First-principles data

Crystal; Symmetry; System; observed; Functional; Remark; Result
tetragonal Hf-Cu-In compound Hf₂Cu₂In; P4₂/mnm, No. 136; -; -; r2SCAN+rVV10; -; volume 17 Å³ per atom
Sr2LaFe2O7; I4/mmm; -; -; r2SCAN+U; the magnetic order is undecided; "maximum local magnetic moment 3.73 μB; magnetization 0.69 T; magnitude of the spin polarisation P at the Fermi energy 100 %; min(E_non-FM) − EFM 0.0 meV per magnetic atom"
trigonal InSiSe₃; P-31m, No. 162; neutral In vacancy, In-rich; -; r2SCAN+rVV10; -; formation energy E_f 4.3 eV
orthorhombic Ba₄MgSi₂N₆; Fddd, No. 70; -; -; HSE; -; theoretical band-gap energy 2.6 eV
triclinic FeSb₃C₈N₈H₂₀F₂₄; P1, No. 1; -; -; HSE; -; theoretical band-gap energy 3.7 eV
orthorhombic RaTi₂O₅ (radium titanium oxide); Pnma, No. 62; (1 1 0) slab; -; r²SCAN; -; E_surf 0.8 J/m2
rhombohedral GeSb₂Se₄(0001); R-3m, No. 166; slab: large; -; the study of adsorption in HSE06+D4 (starting from r2SCAN+rVV10's structures); -; ΔE_ads(CO) at the HSE06-D4 level -0.11 eV
perovskite ErCrO₃; -; -; -; r2SCAN+U+rVV10; -; bulk modulus K 220 GPa
Sr3Pt; P6322; -; -; r²SCAN; -; net spin moment 0.0 μB per atom
Ca3Tl5; Cmcm; -; -; r2SCAN+rVV10; -; volume 28 Å³ per atom
NiAs-type TiAs; P6₃/mmc, No. 194; -; -; r²SCAN; -; "ρ 5.78 g cm⁻³; energy relative to competing phases 7 meV per atom; cohesive energy (E_coh) 4.83 eV atom⁻¹; N(EF) 0.80 per eV per atom"
orthorhombic BiSbS₃; Pnma, No. 62; F-for-S substitution; -; the study of a defect in HSE06 (with r2SCAN+rVV10's lattice and size correction); -; "defect acceptor charge transition level (CTL) relative to EV from the HSE06 hybrid functional 1.68 eV; HSE06 depth of the defect's deepest level from the nearer band edge 0.08 eV; HSE06 depth of the F donor level below the CBM 0.08 eV"
trigonal LaNb₇O₁₉ (lanthanum niobium oxide); P321, No. 150; -; -; r²SCAN; -; ΔEf -3.0 eV atom⁻¹
monoclinic Cs₁₂PbHg₁₁Sb₁₂Se₃₆(0 0 1); Cm, No. 8; -; -; r²SCAN; perhaps lowered by a distortion; E_surf 0.2 J/m2
hexagonal La-Pt-Sn compound LaPtSn; P-62m, No. 189; -; LaPtSn (Pnma): volume = 23.63 Å³/atom (diffraction); r²SCAN; -; volume 24 Å³ per atom
alpha-Ga₂O₃; R-3c, No. 167; -; -; DD-r2SCANH with spin-orbit coupling; -; DD-r2SCANH minimum direct gap minus fundamental gap 0.24 eV
triclinic Ag₁₆Hg₈PtGe₇O₃₂; P1, No. 1; -; -; r²SCAN; -; "shear modulus μ 14 GPa; Young's modulus E 38 GPa"
triclinic Ba₈Pt₈Te₈SO₄₇; P1, No. 1; -; -; r2SCANh; -; "theoretical Eg (with SOC) 3.31 eV; ρ 6.64 g cm⁻³; energy relative to competing phases 69 meV per atom"
YNbN2; P63/mmc; -; -; HSE; -; "theoretical minimum direct band gap 0.74 eV; ρ 7.28 g cm⁻³; energy relative to competing phases -2 meV per atom"
monoclinic Ba₂SnS₄ (barium tin sulfide); P2₁/c, No. 14; (0 1 0) slab; -; r²SCAN; -; E_surf 0.3 J/m2
monoclinic Ho₂Al₃Si₂ (holmium aluminum silicide); C2/m, No. 12; (3 1 1) slab; -; r²SCAN; -; work function Φ 3.7 eV
tetragonal CuHg₂AlTe₄ (copper mercury aluminum telluride); I-42m, No. 121; (0 0 1) slab; -; r²SCAN; -; VBM depth below vacuum 5.0 eV
tetragonal ZnBeO₂ (zinc beryllium oxide); I-42d, No. 122; -; -; HSE; -; theoretical minimum direct band gap 4.62 eV
orthorhombic KFeF₄ (potassium iron fluoride); Cmcm, No. 63; (0 1 0) slab; -; r2SCAN+U; -; E_surf 0.3 J/m2